Computed values

According to DFT-LDA, trigonal hafnium ditelluride in P3̄m1 has a lowest ω_opt(Γ) (< 0 if imaginary) of 106.1 cm-1.

At the PET-OMat-S (machine-learned potential) level, monoclinic Ir₃WO₈ in P2/m shows a lowest ω_opt(Γ) (< 0 if imaginary) of 97.98 cm-1.

At the DFT-LDA level, trigonal Na₃Cl₂I in P3̄m1 shows a lowest ω_opt(Γ) (< 0 if imaginary) of 66.95 cm-1.

At the PET-OMat-S (machine-learned potential) level, monoclinic Nb₅TiC₅ in Cm shows a lowest ω_opt(Γ) (< 0 if imaginary) of 171.2 cm-1.

Experiment gives unstrained Si3N4 (P63/m) an electronic permittivity of 4. At the DFT (PBEsol) level, β-silicon nitride in P6₃/m ((112̄0) biaxial strain, ε = +1.6%) shows a lowest ω_opt(Γ) (< 0 if imaginary) of 171.0 cm-1 and a mean electronic dielectric constant ε_∞ of 4.356.

At the PET-OMat-S (machine-learned potential) level, W2Ti2Si3Ge in Pmm2 shows a lowest ω_opt(Γ) (< 0 if imaginary) of 97.97 cm-1.

According to MACE-MPA-0 (machine-learned potential), an ultrathin sheet of InTaPCl has a lowest ω_opt(Γ) (< 0 if imaginary) of 24.80 cm-1.

At the DFT (PBEsol) level, an ultrathin sheet of Hf₃S₅Se (ε_biax = -0.75% in plane) shows a lowest ω_opt(Γ) (< 0 if imaginary) of 51.96 cm-1.